Calculated properties

formula, space group, system, method, volume [Å³ per atom], experiment
2H-CuAlO2, P63/mmc, pressure: 4 GPa, PET-MAD-S 1.6 (machine-learned potential), 9.7, CuAlO2 (P63/mmc) at ambient pressure: volume 9.99 Å³/atom (diffraction)
orthorhombic lanthanum cobalt antimonide LaCo2Sb2, Fmmm, -, SevenNet-0 (machine-learned potential), 20.5, -
monoclinic In2Ga4AsP3Sb2, C2, -, PBEsol, 24.9, -
triclinic Ca3At2I4, P-1, -, PET-MAD-S 1.6+D3(BJ) (machine-learned potential), 41.2, -
cubic CsLiSO4, F-43m, -, PBEsol+D3(BJ), 16.4, CsLiSO4 (Pnma): volume 16.19 Å³/atom (diffraction)
monoclinic scandium titanium carbide Sc2TiC2, C2/c, -, MACE-MPA-0 (machine-learned potential), 14.3, -
triclinic CuAgAl2C2O2Cl8, P1, -0.75% uniaxial deformation along [010], PET-OMat-S+D3(BJ) (machine-learned potential), 23.7, -
orthorhombic Ta2CSi, Pmn21, -, vdW-DF3-opt2, 14.1, -
tetragonal ScGeSb, P4/nmm, -, HISS, 21.1, -
trigonal Nb2CuCS2, P3m1, pressure: 7.5 GPa, PBEsol, 13.7, -
tetragonal Ca3ZnSn2 intermetallic, P4/mmm, -, r2SCAN+SOC, 26.8, -
orthorhombic beryllium mercury zinc telluride BeHgZnTe3, Imm2, -, GAM, 31.0, -
rhombohedral Zr3SeS2, R32, -, PBEsol, 18.0, -
orthorhombic tungsten silicide WSi2, Fmmm, -, HSE06, 13.4, WSi2 (I4/mmm): volume 13.48 Å³/atom (diffraction)
tetragonal cesium potassium sodium telluride CsKNa2Te2, P4mm, -, mBEEF, 38.2, -
tetragonal MgCd2Sn intermetallic, P4/mmm, -, PBEsol, 22.1, -